Task: estimate the PBE+D3(BJ) result for a two-dimensional structure of HfSnS2Se2 [P2/m] (layer count 2).
Answer: workfunction 5.93 eV

Task: estimate the r2SCAN meta-GGA result for the (100) surface of Co3Pd [Imm2] (6.4 Å film).
Answer: workfunction 4.44 eV

Q: What does PBE+D3(BJ) give for a two-dimensional structure of CuZnAsBr [R3m] (layer count 4) (remark: doubtful)?
A: The workfunction is 4.98 eV.

Task: estimate the r2SCAN meta-GGA result for the (1 0 0) alpha-Nb2C surface [Pnma] (5.4 Å thick layer).
Answer: workfunction 3.31 eV

Q: What does r2SCAN meta-GGA give for the (10-10) hcp Co surface (12.8 Å thick layer)?
A: The workfunction is 4.76 eV.
Measurements on Co (hcp, P63/mmc) find a work function of 5 eV.

Q: What does DFT (PBEsol) give for the (1 1 0) CsCl-type GdCd surface (21.0 Å thick layer)?
A: The workfunction is 3.48 eV.

Task: estimate the DFT (PBE) result for the (11-20) surface of AgAl [R-3m] (8.9 Å film).
Answer: workfunction 4.38 eV

Task: estimate the DFT (PBEsol) result for the (11-20) surface of CoPtNi [P3m1] (6.6 Å film).
Answer: workfunction 4.85 eV

Q: What does DFT (PBE) give for the (0001) Ru3Ga surface [P63/mmc] (4.4 Å thick layer)?
A: The workfunction is 4.79 eV.

Q: What does DFT (PBE) give for a (001)-cut slab of AlCu (≈13-Å-thick layer, indices in the ordered crystal's lattice basis)?
A: The workfunction is 4.43 eV.

Task: estimate the DFT-LDA result for a two-dimensional structure of MnPS3 [C2/m] (layer count 2) (remark: not the ground state).
Answer: workfunction 5.39 eV
As measured, MnPS3 (layered MPS3 structure, C2/m) has a work function of 5.45 eV (few layers, 13 layers, (001) face, ARPES secondary electron cutoff).

Q: What does DFT (PBEsol) give for the (1 0 0) SrAl4 surface [I4/mmm] (6.6 Å thick layer)?
A: The workfunction is 3.95 eV.
Experiment gives SrAl4 (body-centred tetragonal, I4/mmm) a work function of 3.05 eV (film, (001) face, UPS secondary electron cutoff).

Q: What does DFT (PBE) give for the (1 0 0) TiNbSi2 surface [Immm] (7.1 Å thick layer)?
A: The workfunction is 3.97 eV.

Task: estimate the DFT-LDA result for a two-dimensional structure of VSnSe4 [P2/m] (layer count 2).
Answer: workfunction 5.64 eV

Task: estimate the DFT (PBEsol) result for the (11-20) HfTaSi2 surface [R-3m] (5.5 Å thick layer).
Answer: workfunction 4.42 eV

Q: What does MS2 give for the (1 0 0) PtCuAl4 surface [I422] (12.3 Å thick layer)?
A: The workfunction is 4.36 eV.

Task: estimate the DFT (PBEsol) result for a (010)-cut slab of ordered Ba0.5Sr0.5 (roughly 13 Å in thickness, a {110} face of the cubic parent, outermost barium substituted with lanthanum).
Answer: workfunction 2.74 eV

Q: What does DFT-LDA give for a sheet of ZrVAs2Cl2 [Pm] (1 layer) (remark: doubtful)?
A: The workfunction is 5.17 eV.

Q: What does DFT (PBEsol) give for a two-dimensional structure of ordered TiS0.5Te0.5Se?
A: The workfunction is 5.15 eV.

Q: What does DFT-LDA give for the (0 1 0) monoclinic Cu2GeS3 surface (5.7 Å thick layer) (remark: doubtful)?
A: The workfunction is 5.39 eV.

Task: estimate the DFT (PBEsol) result for the (1 1 0) ordered Ta0.5Nb0.5P surface [Pmm2] (8.2 Å thick layer).
Answer: workfunction 4.07 eV

Task: estimate the DFT-LDA result for the (0 0 1) FePdSi2 surface [P21] (14.0 Å thick layer) (remark: doubtful).
Answer: workfunction 4.82 eV

Task: estimate the DFT (PBEsol) result for the (110) surface of Cu [Fm-3m] (6.3 Å film).
Answer: workfunction 4.46 eV
When the (110) surface of Cu (Fm-3m) is measured, the work function is 4.7 eV (fcc, (110) face).

Task: estimate the DFT (PBEsol) result for the (010) surface of W3Ge2Si4 [Fmm2] (6.9 Å film).
Answer: workfunction 4.40 eV